{"compound": "MgHg5SeTe5", "space_group": "P3m1", "system": "-0.75% uniaxial deformation along [1-100]", "method": "r²SCAN", "lattice constant a [Å]": 4.565, "lattice constant c [Å]": 22.46, "density [g/cm³]": 7.103, "mean distance to the nearest neighbour [Å]": 2.794, "shortest distance from Mg to its first shell of neighbours [Å]": 2.695, "longest distance from Mg to its first shell of neighbours [Å]": 2.812}
{"compound": "CaPbTi2O6", "space_group": "P4mm", "method": "r²SCAN", "remark": "doubtful", "lattice constant a [Å]": 3.844, "lattice constant c [Å]": 8.338, "mean distance to the nearest neighbour [Å]": 1.985}
{"compound": "B2Br3I3", "space_group": "Pm", "system": "P = 4 GPa", "method": "HSE06+D3", "lattice constant a [Å]": 6.247, "lattice constant b [Å]": 6.418, "lattice constant c [Å]": 6.375, "density [g/cm³]": 4.782, "mean distance to the nearest neighbour [Å]": 1.962, "shortest distance from I to its first shell of neighbours [Å]": 2.084}
{"compound": "kyanite (Al2SiO5)", "system": "-0.8% uniaxial deformation along [100]", "method": "r²SCAN", "lattice constant a [Å]": 5.524, "lattice constant b [Å]": 7.126, "lattice constant c [Å]": 7.867, "density [g/cm³]": 3.690, "mean distance to the nearest neighbour [Å]": 1.717, "shortest distance from O to its first shell of neighbours [Å]": 1.621, "observed": "Al2SiO5 (P-1): a = 7.126, b = 7.852, c = 5.572 Å (single crystal, single-crystal X-ray diffraction, on the paper's own axes); unstrained Al2SiO5 (kyanite, P-1): density 3.6 g/cm³ (specific gravity)"}